DFT results

- cubic NbMo7 (Im-3m): GGA-PBE volume per atom 16.0 Å3/atom
- tetragonal Nb5Ni4P4 (I4/m): GGA-PBE volume per atom 13.6 Å3/atom
- orthorhombic SnSi2O6 (C222), -2.4% strain applied along the [010] axis: rigid-ion Morse (force field) volume per atom 16.7 Å3/atom
- cubic Si5Ge3 (P-43m), -2.4% (111) biaxial strain: MACE-MPA-0 (machine-learned potential) volume per atom 20.6 Å3/atom
- trigonal SnSi5C4Ge2 (P3m1), -1.2% strain applied along the [1-100] axis: GFN1-xTB (tight binding) volume per atom 14.9 Å3/atom
- 4H-Au, +0.75% strain applied along the [0001] axis: PET-MAD-S 1.6 (machine-learned potential) volume per atom 17.9 Å3/atom [observed: unstrained Au (Fm-3m): volume 16.96 Å³/atom (diffraction)]
- AlB2-type NbB2 (P6/mmm), at 10 GPa: rSCAN volume per atom 8.9 Å3/atom
- A15 V3Ga: SevenNet-0 (machine-learned potential) volume per atom 13.7 Å3/atom
- cubic Hf3Cr3B (Fd-3m): GGA-PBE volume per atom 15.7 Å3/atom
- rhombohedral ZnHfP2 (R3m), under 2 GPa: GGA-PBEsol volume per atom 21.4 Å3/atom
- SbPbS2 (P63/mmc): PET-OMAD-S (machine-learned potential) volume per atom 26.2 Å3/atom
- tetragonal SiGeO4 (I41md), -1% strain applied along the [001] axis: GGA-PBEsol volume per atom 8.6 Å3/atom
- orthorhombic Nb3WS8 (Cmmm), under 6 GPa: PET-MAD-S 1.6 (machine-learned potential) volume per atom 18.8 Å3/atom
- orthorhombic IrPtSi2 (Pmn21), +0.5% strain applied along the [100] axis: PET-OMAD-S (machine-learned potential) volume per atom 14.5 Å3/atom
- tetragonal Pb2TiSnO6 (I4mm): r²SCAN volume per atom 13.0 Å3/atom
- hexagonal CsFeGeO4 (P63): PBE+U volume per atom 18.9 Å3/atom
- C15 CaPt2 (Fd-3m): TPSS volume per atom 18.8 Å3/atom
- rhombohedral K4CrPtF12 (R-3m): PET-OMat-S (machine-learned potential) volume per atom 16.7 Å3/atom
- tetragonal Ba2TiTaO6 (P4/mmm), -1% (001) biaxial strain: MACE-MPA-0 (machine-learned potential) volume per atom 13.7 Å3/atom
- trigonal Mo4Se5Te3 (P3m1): PBE+D3(BJ) volume per atom 21.3 Å3/atom
- pseudobrookite MgTi2O5, +1% (001) biaxial strain: rigid-ion Morse (force field) volume per atom 11.8 Å3/atom [observed: unstrained MgTi2O5 (Cmcm): volume 11.37 Å³/atom (diffraction)]
- monoclinic ZrW2TiSi4 (Pm): MACE-MPA-0 (machine-learned potential) (remark: doubtful: it relaxed to a cell whose proportions differ from the given one's by over 8%) volume per atom 15.0 Å3/atom
- Ag4InBi (P-6m2): MACE-MPA-0 (machine-learned potential) volume per atom 21.6 Å3/atom
- trigonal Ir2Pt2GeSi (P3m1): GGA-PBE volume per atom 15.7 Å3/atom